First-principles data

According to PET-MAD-S 1.6+D3(BJ) (machine-learned potential), orthorhombic Cd1 Hg4 Se4 Te1 in #44 has a cell volume per atom of 30.2 Å³/atom.
At the GGA-PBEsol level, Ba2CaMoO6 in Fm-3m shows a cell volume per atom of 14.6 Å³/atom. Experiment gives it a volume of 14.71 Å³/atom (diffraction).
According to PBE+D3(BJ), trigonal S4 Se2 Sn3 in #156 has a cell volume per atom of 23.4 Å³/atom.
According to PET-OMat-S (machine-learned potential), hexagonal Bi1 Cu2 Sn1 in #187 has a cell volume per atom of 20.6 Å³/atom.
At the PBE+U level, tetragonal Ba6 Hf1 O10 Ti1 in #121 shows a cell volume per atom of 18.8 Å³/atom.
At the GGA-PBEsol level, rhombohedral Cu3 S1 Se3 Ta1 in #160 shows a cell volume per atom of 21.4 Å³/atom.
At the DFT-LDA level, cubic C3 Hf4 N1 in #221 shows a cell volume per atom of 11.8 Å³/atom.
According to SevenNet-0 (machine-learned potential), rhombohedral Cd1 Mg2 O4 Zn1 in #166 has a cell volume per atom of 10.8 Å³/atom.
According to GGA-PBEsol, MgCdTe2 in P3m1 has a cell volume per atom of 33.8 Å³/atom.
According to PET-OMat-S (machine-learned potential), tetragonal Mn2 Sb1 in #129 (remark: not the ground state) has a cell volume per atom of 16.8 Å³/atom. When it is measured, the volume is 18.17 Å³/atom (diffraction).
According to GGA-PBE, orthorhombic Mg1 O2 Zn1 in #65 has a cell volume per atom of 12.8 Å³/atom.
According to GGA-PBEsol, cubic SnO₂ in #205 has a cell volume per atom of 11.1 Å³/atom. Measurements on SnO2 (P42/mnm) find a volume of 11.92 Å³/atom (diffraction).
According to GGA-PBEsol, orthorhombic Ga4 In1 P2 Sb3 in #44 has a cell volume per atom of 26.0 Å³/atom.
According to GGA-PBE, Al6P3SbAs2 in C2 has a cell volume per atom of 23.1 Å³/atom.
At the PET-MAD-S 1.6 (machine-learned potential) level, Ga4AlAs5 in Imm2 shows a cell volume per atom of 22.8 Å³/atom.
According to GGA-PBEsol, cubic Al2 Co1 Ir1 in #225 has a cell volume per atom of 12.5 Å³/atom.